Simulation summary

## BiInAuNi$_3$ (space group P3m1, trigonal), Cd$_{In}$, substitution level 1/6
r²SCAN results
lattice parameter a: 4.447 Å
c: 5.447 Å
mean distance between the dopant and its 11 nearest neighbours: 2.845 Å
volumetric strain based on volume per atom: -0.100 %

## CsCl-type TlLa (space group Pm$\bar{3}$m, cubic), Vac$_{La}^{0}$, supercell of 32 atoms, under lanthanum-rich conditions
vdW-DF3-opt2 results
remark: doubtful: it includes the strain energy of another functional's geometry
defect formation enthalpy ΔH$_f$: 1.71 eV

## La$_2$HFCl$_4$ (space group C2/m, monoclinic)
DD-r2SCANH+SOC results
computed bandgap energy: 7.07 eV

## Sc$_5$YP$_6$ (space group C2/m, monoclinic), (010) facet, 11.3 Å slab
N12 results
remark: doubtful: it includes the strain energy of another functional's geometry
specific surface energy: 1.59 J/m²

## V2Pt2SSe7 (space group Pm), I substituting for Se (site 2 of 7), 1 in 14
DFT-LDA results
N(E) within ~0.4 eV of E$_F$: 0.506 states/eV per atom
spin polarization near E$_F$: 36.18 %
cell spin magnetic moment: 4.374 μB
largest local magnetic moment (spin contribution): 1.195 μB

## alpha-NiMoO4 (space group C2/m)
DSH results
computed largest energy gap near the Fermi level: 5.104 eV
computed highest occupied to lowest unoccupied eigenvalue gap: 5.104 eV
largest local magnetic moment (spin contribution): 1.840 μB
lab value: optical gap = 2.81 eV (powder, UV-Vis diffuse reflectance), ordered moment = 1.45 μB (for Ni, 1.5 K, neutron powder diffraction)

## MgLa2 (space group P4/mmm), (110) surface, 7.9 Å film
GGA-PBEsol results
N(E) within ~0.2 eV of E$_F$: 1.182 states/eV per atom

## Mn$_5$Nb$_4$Zr (space group P4/mmm, tetragonal), (101) facet, 9.0 Å slab
r²SCAN results
magnetization M: 0.50 μ_B/atom

## GaLiS$_2$ (space group I$\bar{4}$2d, tetragonal)
GGA-PBEsol results
bulk elastic modulus: 48 GPa

## half-Heusler PtYbSb
HSE results
N(E) within ~0.2 eV of E$_F$: 0.729 states/eV per atom
⟨v$_F$⟩: 4.644 10⁵ m/s

## BiSnAu$_2$ (space group Pmmn, orthorhombic), (001) facet, 7.8 Å slab
r2SCAN+SOC results
specific surface energy: 0.35 J/m²

## Cu$_6$Pt$_2$Mn (space group C2/m, monoclinic), (100) facet, 10.5 Å slab
DFT-LDA results
remark: not the ground state
N(E) within ~0.2 eV of E$_F$: 0.450 states/eV per atom
spin polarization near E$_F$: -7.55 %
largest local magnetic moment (spin contribution): 3.463 μB

## Al$_3$ZrHfSc (space group Imm2, orthorhombic)
PET-OMAD-S (machine-learned potential) results
aggregate shear-wave velocity V$_S$: 2.968 km s⁻¹
θ$_D$^el: 370.7 K

## AlAuS$_2$ (space group P2/c, monoclinic), (110) facet, 6.3 Å slab
HISS results
remark: doubtful: it includes the strain energy of another functional's geometry
specific surface energy: 0.28 J/m²

## Ga$_3$NPAs (space group P3m1, trigonal), S$_{As}$ (site 1 of 2), substitution level 1/8
GGA-PBEsol results
remark: doubtful: the moment doesn't fit the electron count, so bands are partly filled on this k-mesh
cell spin magnetic moment: 0.554 μB
largest local magnetic moment (spin contribution): 0.034 μB

## ZnSb$_2$ (space group P2$_1$/c, monoclinic), (001) facet, 12.9 Å slab
BEEF-vdW results
remark: doubtful: it includes the strain energy of another functional's geometry
specific surface energy: 0.45 J/m²

## Sc$_3$YO$_6$ (space group Pmn2$_1$, orthorhombic)
r²SCAN results
bulk elastic modulus: 139 GPa

## VMo2CrN4 (space group P3m1), Ta substituting for V, 1 in 4
r²SCAN results
N(E) within ~0.4 eV of E$_F$: 0.397 states/eV per atom
spin polarization near E$_F$: 9.20 %
cell spin magnetic moment: 6.556 μB
largest local magnetic moment (spin contribution): 2.260 μB

## Ir3InB (space group R-3m), Hg substituting for In, 1 in 7
r²SCAN results
N(E) within ~0.4 eV of E$_F$: 0.392 states/eV per atom

## Zn$_2$Cd$_3$Te$_5$ (space group Cm, monoclinic), (010) facet, 8.9 Å slab
GGA-PBEsol results
E$_{vac}$ − E$_{VBM}$: 5.25 eV

## InGaNAs (space group Pmc21), (110) surface, 6.6 Å film
HSE results
computed minimum vertical band gap: 1.816 eV

## HgPd$_5$P (space group P4/mmm, tetragonal), Au$_{Hg}$, substitution level 1/4
vdW-DF3-opt1 results
substitution energy E$_{sub}$: 0.48 eV

## Pt$_3$RhV$_2$ (space group Pmm2, orthorhombic), (110) facet, 4.4 Å slab
HSE results
N(E) within ~0.2 eV of E$_F$: 0.430 states/eV per atom

## TaKN$_2$ (space group I$\bar{4}$2d, tetragonal)
HSE results
lattice parameter a: 5.838 Å
c: 8.673 Å
D$_{calc}$: 5.574 g cm⁻³
avg. NN distance r$_{NN}$: 2.175 Å
minimum nearest-neighbour distance: 1.930 Å

## CrMnAs (space group P4/nmm), Mg substituting for Mn, 1 in 8
GGA-PBEsol results
lattice parameter a: 3.630 Å
c: 6.108 Å
mean distance between the dopant and its 9 nearest neighbours: 2.686 Å
volumetric strain based on volume per atom: 3.108 %

## Zn$_2$SeTe (space group P3m1, trigonal), Sb$_{Zn}$ (next to 1 Se and 3 Te), substitution level 1/18
r²SCAN results
computed largest energy gap near the Fermi level: 0.828 eV
computed highest occupied to lowest unoccupied eigenvalue gap: 0.000 eV
lab value: undoped ZnSe0.5Te0.5 (alloy, F-43m): band gap = 2.12 eV

## CaAuIn (space group Pnma), (100) surface, 7.3 Å film
r2SCAN+D4 results
specific surface energy: 1.00 J/m²

## Ca$_2$AsH (space group Cmcm, orthorhombic), Bi$_{Ca}$ (12-fold site), substitution level 1/16
r²SCAN results
lattice parameter a: 4.116 Å
cell parameter along the b axis: 12.58 Å
c: 6.560 Å
mean distance between the dopant and its 2 nearest neighbours: 3.057 Å
volumetric strain based on volume per atom: 0.309 %

## Ta$_5$S$_8$ (space group C2/m, monoclinic)
r2SCAN+D3(BJ) results
lattice parameter a: 25.41 Å
cell parameter along the b axis: 3.253 Å
c: 5.745 Å
D$_{calc}$: 8.305 g cm⁻³
avg. NN distance r$_{NN}$: 2.448 Å
conventional-cell β: 102.1 degrees

## Sn$_3$Mg$_4$Ba$_2$Sb (space group P$\bar{4}$m2, tetragonal), Si$_{Sb}$, substitution level 1/4
BEEF-vdW results
remark: doubtful: it includes the strain energy of another functional's geometry
substitution energy E$_{sub}$: 0.99 eV

## Rh$_3$CoY$_2$B$_4$C$_2$ (space group C222, orthorhombic)
GGA-PBEsol results
formation energy per atom: -0.59 eV/atom

## Zn$_7$Mg$_2$Sr$_3$ (space group C2/m, monoclinic)
PET-OMAD-S (machine-learned potential) results
isotropic shear modulus μ (Hill approximation): 18.05 GPa
modulus of elasticity (Hill average): 47.23 GPa
Voigt-Reuss-Hill Poisson ratio ν$_{VRH}$: 0.308
aggregate compressional wave velocity V$_P$: 3.595 km s⁻¹
aggregate shear-wave velocity V$_S$: 1.892 km s⁻¹
θ$_D$^el: 227.9 K